Calculated properties

| Formula | Space group | System | Functional | Calculated smallest direct gap [eV] | lab value |
|---|---|---|---|---|---|
| CdHgSSe | P3m1 | (11-20) surface, 8.5 Å film | HSEsol | 2.016 | - |
| cesium thallium copper chloride (CsTlCu2Cl4) | I222, orthorhombic | (010) face, 4.0 Å film | HSE06 | 4.727 | - |
| Ga2Al2AsSb3 | Cm | - | HSE06 | 1.034 | - |
| potassium lithium scandium chloride (K2LiScCl6) | I4/m, tetragonal | - | HISS | 6.272 | - |
| cesium silver rhodium fluoride (Cs2AgRhF6) | Fm-3m, cubic | - | HSE06 | 3.738 | - |
| CdPSe2S | C2/m, monoclinic | - | r²SCAN+D3(BJ)-ATM | 2.285 | - |
| thallium fluoride (TlF) | Pbcm, orthorhombic | free-standing 2D crystal, 1 layer | LDA | 3.448 | - |
| pseudobrookite-type Sc2TiO5 | - | (001) face, 15.0 Å film | vdW-DF3-opt1 | 3.353 | - |
| Tl2CdGeSe4 | I-42m, tetragonal | (001) face, 13.4 Å film | HSE06 | 0.525 | bulk Tl2CdGeSe4 (tetragonal, I-42m): band gap = 1.71 eV |
| lanthanum palladium arsenide (LaPdAs) | P63/mmc, hexagonal | (11-20) face, 4.4 Å film | PBEsol | 0.520 | - |
| scheelite-type ScVO4 | I41/a | (001) surface, 5.3 Å film | HISS | 5.507 | bulk ScVO4 (I41/amd): optical gap = 3.49 eV (77 K, lowest band of the luminescence excitation spectrum) |
| As2OS2 | P1, triclinic | free-standing 2D crystal, 2 layers | GW (G0W0@PBEsol) | 3.183 | - |